Simulation summary

We ran SCAN on SnGe4Se5 in #8 ((001)-plane biaxial strain: -3%) and found that its E_strain is 11.71 meV per atom and its average in-plane normal stress (+ tensile, − compressive) is -2.438 GPa.

When VCoAg in #44 (+3% (001) biaxial strain, out-of-plane dimension fixed) is calculated with PBE (remark: doubtful), the mean distance to the closest neighbouring atom is 2.532 Å, the smallest first-neighbour distance of cobalt is 2.427 Å and the first-shell Co bond distance (max.) is 2.427 Å.

When ThCrSe3 in #63 is calculated with SevenNet-l3i5 (machine-learned potential), the lowest q = 0 optical phonon frequency ν_opt (minus sign if imaginary) is 50.37 cm⁻¹.

We ran PBEsol on Zn3Mn in #221 (same cell size and shape as Ni3Mn) and found that its magnetic moment per atom is 0.3 μB per atom.

We ran r2SCAN on 2H-tungsten diselenide in #194 (+1.5% (0001) biaxial strain, out-of-plane dimension fixed) and found that its mh* (harmonic average over directions) is 0.787 m_e. Experiment gives WSe2 (1H monolayer, P63/mmc) a hole mass of 0.4 m_e (monolayer, doped, scanning SET compressibility).

We ran PBE on Ni2Cu3Al5 in #123 and found that its heat of formation is -0.4 eV atom⁻¹.

When GaScO3 in P63/mmc is calculated with PBEsol, the atomic volume is 12 Å³/atom.

When CuAgAl2Se4 in #82 ((001)-plane biaxial strain: -1%) is calculated with PBEsol, the mh* (harmonic average over directions) is 0.342 m_e, the E_strain is 0.996 meV per atom and the average in-plane normal stress (+ tensile, − compressive) is -0.686 GPa.

We ran LDA on TaRuCoPt in #99 (remark: doubtful) and found that its magnetic moment per atom is 0.0 μB per atom.

We ran PBEsol on normal spinel magnesium orthotitanate and found that its Voigt-Reuss-Hill Poisson ratio ν_VRH is 0.280, its isotropic aggregate VP is 8.628 km s⁻¹, its transverse acoustic velocity vT in polycrystalline form is 4.767 km s⁻¹ and its Debye characteristic temperature from elastic data is 722.0 K. In experiments on Mg2TiO4 (Fd-3m), the longitudinal speed of sound is 8.48 km/s (spinel, polycrystal) and the transverse speed of sound is 4.67 km/s (spinel, polycrystal).

When an ultrathin sheet of Sn3PtS8 is calculated with LDA, the calculated bandgap energy is 1.5 eV.

We ran r2SCAN on zinc-blende boron phosphide in #216 (remark: without LO-TO splitting) and found that its ω_max(Γ) is 820 cm⁻¹. As measured, BP (F-43m) has a highest zone-centre phonon of 794 cm⁻¹ (zinc blende, 300 K, Raman scattering).

We ran LDA on VHfTaSe6 in P3m1 and found that its average DOS within approximately ±0.2 eV of the Fermi level is 0.518 states/eV per atom, its spin polarization P close to the Fermi level is 10.72 % and its maximum site-projected spin moment is 0.876 μ_B.

When SnGe3S4 in #12 ((001)-plane biaxial strain: -3%) is calculated with PET-OMat-S (machine-learned potential), the E_strain is 13.61 meV per atom and the average in-plane normal stress (+ tensile, − compressive) is -3.423 GPa.

We ran r2SCAN on Ti2HfVSi8 in #21 and found that its crystallographic density Dx is 5.395 g/cm3, its mean distance to the closest neighbouring atom is 2.512 Å, its lattice constant a is 8.259 Å, its b is 8.552 Å, its c is 4.792 Å and its average of the 10 shortest interatomic distances from the Hf site is 2.737 Å.

We ran r2SCAN on erniggliite (Tl2As2SnS6) ((0001)-plane biaxial strain: -1.2%) and found that its calculated bandgap energy is 1.4 eV. Experimentally, unstrained Tl2As2SnS6 (P-3) has an optical gap of 1.68 eV (at an unstated temperature, by diffuse reflectance).

When spinel nickel germanate ((001)-plane biaxial strain: +0.8%) is calculated with PBEsol, the magnetic moment per atom is 0.6 μB per atom.

We ran optB88-vdW on PtS2 in P-3m1 (remark: doubtful: it relaxed to a cell whose proportions differ from the given one's by over 8%) and found that its Hill shear modulus is 34.79 GPa, its Young's modulus (Voigt–Reuss–Hill average) is 84.80 GPa, its C11 is 194.9 GPa, its C12 is 58.01 GPa and its C13 is 27.00 GPa.

We ran PBE on Mg2SnSiN4 in I-4 (+1.5% biaxial strain in the (100) plane, other dimensions held) and found that its E_strain is 5.279 meV per atom and its average in-plane normal stress (+ tensile, − compressive) is 4.556 GPa.

When rock-salt NaBr in Fm-3m is calculated with PBEsol, the calculated bandgap energy is 4.1 eV. Experiment gives NaBr (Fm-3m) a band gap of 7.5 eV (rock-salt, approximate).

When WTiO4 in Cmmm is calculated with PBEsol, the atomic volume is 11 Å³/atom.

We ran r2SCAN on Ti3Nb2C2N3 in #44 ((001)-plane biaxial strain: -0.75%) and found that its atomic volume is 10 Å³/atom.

When lanthanum oxide (La2O3) in #115 is calculated with PBEsol, the C33 is 162.9 GPa, the C44 is 24.37 GPa, the Voigt-Reuss-Hill Poisson ratio ν_VRH is 0.324, the isotropic aggregate VP is 5.004 km s⁻¹, the transverse acoustic velocity vT in polycrystalline form is 2.554 km s⁻¹ and the Debye characteristic temperature from elastic data is 324.3 K. As measured, La2O3 (P-3m1) has a Debye temperature of 433 K.

When TaNb2VO10 in #6 (P = 6 GPa) is calculated with r2SCAN, the atomic volume is 12 Å³/atom.